First-principles data

MS1 gives Ga substituting for Zn (next to 6 Pd and 8 Zn) in Pd2Zn3 [R-3m] (1 in 21) (remark: doubtful: it includes the strain energy of another functional's geometry) a substitutional energy of -0.5 eV. HISS gives the (11-20) surface of Ta2TiSiC4 [P3m1] (6.5 Å film) a work function Φ of 3.8 eV. HSE gives a thin film exposing the (110) face of MnAu2Zn (t ≈ 9 Å, outermost Au atoms replaced with Ag) a calculated bandgap of 0.0 eV. rVV10 gives a sheet of BSe [P-3m1] (3 layers) an E_vac − E_CBM of 3.1 eV. LDA gives a neutral vacancy on the Se sublattice (V_Se) (site 2 of 4) in a sheet of ordered In0.25Ga0.75Se (32-atom cell, chemical potentials of the pure elements) (remark: doubtful: it includes the strain energy of another functional's geometry) an energy of formation of 3.0 eV. r²SCAN gives Ca2Pb4TeSe3S2 [Pmm2] a reciprocal of the direction-averaged inverse hole effective mass of 0.155 mₑ, an optical transition energy (median) of 3.610 eV and a mixing energy relative to Ca2Pb4Te3Se3 and Ca2Pb4Se3S3 in the Pmmm structure of 0.833 meV per atom. HSE predicts that the (100) surface of PtNi2Cu5 [I4/mmm] (7.2 Å film) has a calculated bandgap of 0.0 eV. HSE predicts that Sc6Zr2O [C2/m] has an electronic density of states near the Fermi level (within about 0.2 eV) of 1.028 states/eV per atom. SCAN+rVV10 predicts that the (010) surface of CdSiN2 [Pna21] (6.7 Å film) has an E_vac − E_CBM of 4.1 eV. LDA predicts that Sn at the Li position (Sn_Li) (site 1 of 3) in Li7TaO6 [R3] (substituted fraction x = 1/14) has a net μ_spin per cell of 1 μ_B and a maximum site-projected spin moment of 0.129 μ_B. AM05 predicts that a Zr3Ta2C5(100) slab [C2/m] (thickness t = 4.7 Å) has an electronic density of states near the Fermi level (within about 0.2 eV) of 0.874 states/eV per atom. r2SCAN0 gives MgPbSSe [P-6m2] a calculated max. energy gap near EF of 1.916 eV and a calculated energy of the lowest unoccupied state relative to the highest occupied state of 1.916 eV. r²SCAN gives a BaScAuTe3(110) slab [P21/m] (thickness t = 11.5 Å) an E_vac − E_CBM of 3.3 eV. r2SCANh gives CsCr5S8 [C2/m] (remark: not the ground state) a calculated max. energy gap near EF of 1.674 eV, a calculated energy of the lowest unoccupied state relative to the highest occupied state of 1.674 eV and a maximum site-projected spin moment of 2.973 μ_B. GGA-PBEsol predicts that Ta4Ti3VFe4 [P2/m] has an enthalpy of formation of -0.2 eV atom⁻¹. LDA+SOC predicts that the (100) surface of Co3Pd [I4/mmm] (3.6 Å film) (remark: doubtful: it includes the strain energy of another functional's geometry) has a surface energy γ of 2.6 J/m2. r²SCAN predicts that Y at the Sc position (Y_Sc) in zircon scandium vanadate (substituted fraction x = 1/6) has a calculated max. energy gap near EF of 3.058 eV and a calculated energy of the lowest unoccupied state relative to the highest occupied state of 3.058 eV. Experimentally, undoped ScVO4 (I41/amd) has an optical gap of 3.49 eV (77 K, lowest band of the luminescence excitation spectrum). r²SCAN predicts that a neutral Cu-on-Pt antisite in Co3PtCu4 [P2/m] (32-atom cell) has a mean outward NN displacement Δr around the defect of -0.035 Å and a maximum host-atom displacement of 0.061 Å. r²SCAN gives a LaGa2Si2(10-11) slab [P-3m1] (thickness t = 13.0 Å) a work function Φ of 3.8 eV. vdW-DF-cx gives KCrTe2 [R-3m] a net magnetization of 0.8 Bohr magnetons per atom. GGA-PBEsol predicts that Pd at the Cu position (Pd_Cu) in Co4NiCu [P-6] (substituted fraction x = 1/6) (remark: doubtful) has a net μ_spin per cell of 43.1 μ_B. HSE gives TiPdZnAl [F-43m] an electronic density of states near the Fermi level (within about 0.4 eV) of 0.362 states/eV per atom. r²SCAN predicts that Mg3Zn3S5Se [P1] has a reciprocal of the direction-averaged inverse hole effective mass of 0.575 mₑ and a mixing energy relative to Zn6S5Se and Mg6S5Se in the R3 structure of 9.518 meV per atom. r²SCAN gives PtCu2Ni4 [P-1] a net magnetization of 0.4 Bohr magnetons per atom.